GaAl2N2P (space group P21) (+3% uniaxial strain along [100]) was studied in HSE06@PBE, where its theoretical band gap equals 3.46 eV.

Within DFT-LDA, rocksalt indium(III) nitride is found to have a bulk modulus of 185 GPa. As measured, InN (Fm-3m) has a bulk modulus of 170 GPa (rocksalt).

Within DFT (PBE), LiCuS (space group P63/mmc) (+2% biaxial strain in the (0001) plane) is found to have a lattice constant a of 3.956 Å, a lattice constant c of 6.853 Å, a density of 3.667 g/cm³, a mean distance to the nearest neighbour of 2.474 Å, a shortest distance from S to its first shell of neighbours of 2.284 Å and a longest distance from S to its first shell of neighbours of 2.284 Å.

Within HSE06@PBE, a 2D sheet of PtS₂Se₂Zr (remark: doubtful) is found to have an ionization potential of 5.84 eV.

Within DFT (PBEsol), MoO₆Te (space group P4/mmm, No. 123) (P = 5 GPa) (remark: doubtful) is found to have a density of states within about 0.2 eV of the Fermi level of 0.081 states/eV per atom.

Cd₄S₂SeTe (space group P3m1, No. 156) was studied in MACE-MPA-0 (machine-learned potential), where its volume equals 29.8 Å³/atom.

BaB2S4 (space group Cc) (+2.4% biaxial strain in the (100) plane) was studied in PBEsol+D3, where its theoretical band gap equals 2.45 eV.

Within PBE+D3(BJ), F₂K₄Se₂Sr (space group P4/mmm, No. 123) ([001] axis strained uniaxially by -1.2%) is found to have a theoretical band gap of 1.20 eV.

Within DFT (PBE), Ca₂N₂Zn (space group I4/mmm, No. 139) (uniaxial [110] strain of +2.4%, laterally clamped) is found to have an energy relative to the unstrained cell of 3.641 meV/atom and a uniaxial stress, positive in tension of 2.864 GPa.

Within r2SCAN meta-GGA, NbRu₃Ti₂ (space group P4/mmm, No. 123) is found to have a density of states within about 0.2 eV of the Fermi level of 0.500 states/eV per atom.

CuCr4AlTe8 (space group F-43m) (-2.4% uniaxial strain along [110]) was studied in DFT (PBE), where its largest spin moment on one atom equals 2.952 μB, its energy relative to the unstrained cell equals 2.660 meV/atom and its uniaxial stress, positive in tension equals -1.318 GPa.

Within DFT (PBE), Ag₂CdSn (space group F4̄3m, No. 216) (remark: doubtful) is found to have a density of states within about 0.2 eV of the Fermi level of 0.346 states/eV per atom.

Within DFT (PBEsol), AlBiFe₂O₆ (space group R3, No. 146) ([0001] axis strained uniaxially by +0.75%) is found to have a volume of 10.8 Å³/atom.

Within r²SCAN+D3(BJ)-ATM, Pt3S2Se4 (space group P3m1) (remark: doubtful: it relaxed to a cell whose proportions differ from the given one's by over 8%) is found to have a theoretical smallest direct gap of 0.712 eV.

B1 cesium chloride ((001) plane strained biaxially by +2%) was studied in DFT (PBEsol), where its energy relative to the unstrained cell equals 3.161 meV/atom and its mean in-plane stress, positive in tension equals 0.644 GPa.

iron diantimonide (FeSb₂) (space group Pnnm, No. 58) was studied in SevenNet-0 (machine-learned potential), where its volume equals 20.4 Å³/atom. Measurements on it find a volume of 20.94 Å³/atom (diffraction).